Calculated properties

At the DFT-r2SCAN level, GaAlGe2Te2 [R3m] shows a total magnetic moment per atom of 0.00 Bohr magnetons per atom.

According to DFT-r2SCAN, monoclinic KLaZr2S6 [C2/m] has a heat of formation of -1.95 eV/atom.

At the DFT-PBE level, cubic Mn2Os [Fd-3m] shows a modulus of rigidity of 144 GPa and an elastic modulus (E) of 374 GPa.

At the DFT-r2SCAN level, tetragonal Ta5Zn18 [P4/mmm] shows a density of 10.14 g/cm³, a formation energy with respect to competing phases of 22 meV atom⁻¹, a cohesion energy of 2.96 eV/atom and a Fermi-level density of states of 0.24 per eV per atom.

According to DFT-r2SCAN, orthorhombic ZnCoSeS [I212121] has a total magnetic moment per atom of 0.00 Bohr magnetons per atom.

At the r2SCAN+U level, cubic Cu4VSCl6 [F-43m] shows a V/N of 23.1 Å^3/atom.

As measured, SrCoO2.5 (Ima2) has an ordered moment of 3.12 μB (for Co, give or take 0.13, the larger of two, on the octahedral site, at 10 K, by neutron diffraction, on a powder). According to DFT-r2SCAN, orthorhombic Sr2Co2O5 [Pmmm] has a largest atom-resolved magnetic moment of 2.57 μ_B and an energetic preference for ferromagnetism over the lowest-lying alternative ordering of -273 meV per magnetic atom.

At the DFT-r2SCAN level, tetragonal Rh2MoO6 [P42/mnm] shows a density of 6.85 g/cm³, a formation energy with respect to competing phases of -13 meV atom⁻¹, a cohesion energy of 5.16 eV/atom and a Fermi-level density of states of 0.27 per eV per atom.